PBEsol gives AlNiCoNb [F-43m] (remark: doubtful) a largest spin moment on one atom of 0.335 μB.
B1WC gives AgRuF6 [P-31c] (at a pressure of 10 GPa) a largest spin moment on one atom of 2.106 μB.
LDA gives CrNa3Br6 [P-31c] (lattice fixed to that of Na3CrCl6) a largest spin moment on one atom of 3.203 μB.
LDA gives Sn2MnSe3S3 [Cm] (+1% biaxial strain in the (001) plane) a largest spin moment on one atom of 2.990 μB.
HSE06+D3(BJ) predicts that C8H5NiS5 [P21] (at 3 GPa) has a largest spin moment on one atom of 0.508 μB.
rSCAN predicts that WMn3O6 [R-3] (-1.5% strain along the [11-20] axis, no transverse cell relaxation) (remark: not the ground state) has a largest spin moment on one atom of 4.475 μB. Experimentally, unstrained WMn3O6 (Ni3TeO6-type, R3) has an ordered moment of 4.2 μB (for Mn, 5 K, neutron powder diffraction).
HSE06 predicts that Cd4Mn6TeS3Se6 [Pm] (spins ferromagnetic) has a largest spin moment on one atom of 4.543 μB.
r2SCAN predicts that V2ZrS4 [Cm] (lattice fixed to that of ZrV2Se4) has a largest spin moment on one atom of 2.487 μB.
r2SCAN+rVV10 predicts that GaCoLuO4 [Cm] has a largest spin moment on one atom of 2.517 μB.
r2SCAN predicts that Ba3HfMn2O9 [P-3m1] has a largest spin moment on one atom of 2.762 μB.
CAM-B3LYP gives MnAg2SeO6 [R3] (ferromagnetic alignment) a largest spin moment on one atom of 2.888 μB.
SCAN+rVV10 predicts that Cs3FeS4 [I4/mmm] (remark: not the ground state) has a largest spin moment on one atom of 3.134 μB.
HSEsol gives Ba2CoB2O6 [R-3m] (+2.4% biaxial strain in the (0001) plane) a largest spin moment on one atom of 2.740 μB.
HSE06 predicts that MnBeTe2 [I-42d] (remark: not the ground state) has a largest spin moment on one atom of 4.517 μB.
HSE12s gives FeSrSb2O6 [R3] a largest spin moment on one atom of 3.701 μB.
r2SCAN gives IrPb2O4 [P4/mmm] (lattice fixed to that of Ba2IrO4) a largest spin moment on one atom of 1.683 μB.
PBE+U predicts that Cs2KV2F9 [P63/mmc] has a largest spin moment on one atom of 1.890 μB.
PBEsol gives Mg4HfZrFe2Rh8 [I4/mmm] a largest spin moment on one atom of 3.150 μB.
PBEsol+SOC predicts that TiVHf2S8 [P-3m1] has a largest spin moment on one atom of 1.112 μB and a largest orbital moment on one atom, in size of 0.012 μB.
rev-vdW-DF2+U predicts that VMnCsF6 [P312] has a largest spin moment on one atom of 4.684 μB.
LDA+U gives NiMg2SrF8 [P2/m] (ferromagnetic alignment) a largest spin moment on one atom of 1.812 μB.
r2SCAN+rVV10 predicts that OsS2Br12 [C2/m] has a largest spin moment on one atom of 1.301 μB.
r2SCAN0 gives HoLiO2 [R-3m] a largest spin moment on one atom of 3.937 μB.
LDA gives Cs2KMoF6 [Fm-3m] (remark: doubtful: the result may have an error that comes from the set-up or the analysis) a largest spin moment on one atom of 1.645 μB.
HSE06 gives MnCl3 (manganese(III) chloride) [R-3] a largest spin moment on one atom of 4.071 μB.
r2SCAN-L predicts that OsSc2LiO6 [P21/c] has a largest spin moment on one atom of 1.981 μB.
PBEsol predicts that CuLi3Br6 [R3] has a largest spin moment on one atom of 0.580 μB.
HSE06 gives NiNb2O6 (nickel niobate) [P42/mnm] a largest spin moment on one atom of 1.731 μB and an energy relative to the Cmmm order of -37.77 meV/atom.
HSE06 gives CuCoRhF6 [P312] (spins parallel) a largest spin moment on one atom of 2.771 μB.
r2SCAN-L predicts that FePS4 [C2/m] (lattice fixed to that of FePSe4) has a largest spin moment on one atom of 1.126 μB.
HSE06 predicts that CoLaBa2O6 [Fm-3m] has a largest spin moment on one atom of 1.730 μB.
mBEEF gives RuMnLaBaO6 [I-4] a largest spin moment on one atom of 3.676 μB.